Computed values

1. HfTiC2 (space group P4/mmm, No. 123): r²SCAN atomic volume 11.4 Å³/atom
2. VIr2TaO8 (space group Cmm2, No. 35): r²SCAN atomic volume 10.8 Å³/atom
3. Zr2TiMoSi8 (space group P2): GGA-PBE atomic volume 15.2 Å³/atom
4. AlIn5As6 (space group Cm), -1% uniaxial strain along [010]: PBE+D3(BJ) atomic volume 27.6 Å³/atom
5. B3 ZnO: GGA-PBE atomic volume 12.3 Å³/atom; vs lab value: ZnO (P63mc): volume = 11.90 Å³/atom (293 K, diffraction)
6. KOsCa2O6 (space group Fm-3m, No. 225): rVV10 atomic volume 15.1 Å³/atom
7. SnSi5Ge6 (space group Pmm2), -1.5% uniaxial strain along [010]: LDA atomic volume 21.4 Å³/atom
8. AlIn3P4 (space group P-43m, No. 215), +1% uniaxial strain along [110]: PET-OMat-S (machine-learned potential) atomic volume 25.0 Å³/atom
9. Ga4Al2P3Sb3 (space group P-4m2), +1.2% uniaxial strain along [110]: GGA-PBE atomic volume 25.3 Å³/atom
10. TiWTaC3 (space group P3m1, No. 156): GGA-PBEsol atomic volume 10.4 Å³/atom
11. GeSi3O8 (space group C2, No. 5), +0.8% uniaxial strain along [010]: GGA-PBEsol atomic volume 14.6 Å³/atom
12. GeSiO4 (space group C2221, No. 20), -0.5% biaxial strain in the (010) plane: LDA atomic volume 13.1 Å³/atom
13. wurtzite ZnTe (space group P63mc, No. 186): AM05 atomic volume 28.2 Å³/atom; vs lab value: volume = 27.59 Å³/atom (diffraction)
14. MoReS4 (space group P-6m2, No. 187): LDA atomic volume 16.6 Å³/atom
15. Ta3SbO10 (space group Pmm2): PET-MAD-S 1.6 (machine-learned potential) atomic volume 13.8 Å³/atom
16. Ni2In2SnSb (space group P-4m2, No. 115): RPBE atomic volume 21.5 Å³/atom
17. AlB3As4 (space group P-6m2, No. 187): PBE+D3 atomic volume 20.7 Å³/atom
18. Y4Sc3InN8 (space group P2/m, No. 10): PET-MAD-S 1.6 (machine-learned potential) atomic volume 13.2 Å³/atom
19. GeSb2S4 (space group R3m): rev-vdW-DF2 atomic volume 23.2 Å³/atom
20. Ba2ZrTiO6 (space group Fm-3m, No. 225): LDA atomic volume 13.3 Å³/atom
21. MgZn5O6 (space group Cm, No. 8): rigid-ion Morse (force field) atomic volume 11.7 Å³/atom
22. rock-salt CsH (space group Fm-3m): WC atomic volume 30.8 Å³/atom; vs lab value: volume = 32.40 Å³/atom (diffraction)
23. NbTaV2O8 (space group Pm, No. 6), +1% biaxial strain in the (001) plane: MACE-MPA-0 (machine-learned potential) atomic volume 11.7 Å³/atom
24. Pt4GeSi3 (space group Pm, No. 6): SevenNet-0 (machine-learned potential) atomic volume 15.9 Å³/atom